GeBiInTe$_4$ (space group #119)
functional: GGA-PBEsol
density: 6.954 g/cm³
mean distance to the nearest neighbour: 2.973 Å
lattice constant a: 6.065 Å
lattice constant c: 11.78 Å
mean distance from the In site to its 6 nearest neighbours: 3.017 Å

ordered GeHf$_{0.5}$Zr$_{0.5}$O$_3$ (space group #107), at 6 GPa
functional: GGA-PBE
hole mass (harmonic mean over directions): 0.692 m_e

ScYSi$_2$O$_7$ (space group #5), in the ScInSi$_2$O$_7$ lattice
functional: r²SCAN
remark: without LO-TO splitting
top optical phonon: 1090 cm-1

HfO$_2$ (space group #29)
functional: PET-OMAD-S (machine-learned potential)
volume: 11 Å³/atom
experiment: HfO2 (P21/c): volume = 11.53 Å³/atom (diffraction)

AuCl (space group #186)
functional: PET-MAD-S 1.6+D3(BJ) (machine-learned potential)
volume: 21 Å³/atom

ordered Sr$_{0.5}$Ca$_{1.5}$HgSn (space group #115), +3% [001] uniaxial strain, lateral dimensions fixed
functional: GGA-PBE
remark: doubtful
energy relative to the unstrained cell: 5.525 meV/atom

HfTa$_3$Si$_4$ (space group #6)
functional: MACE-MPA-0 (machine-learned potential)
bulk modulus: 185 GPa

spinel Co$_2$AlO$_4$
functional: r²SCAN
energy of formation: -1.9 eV/atom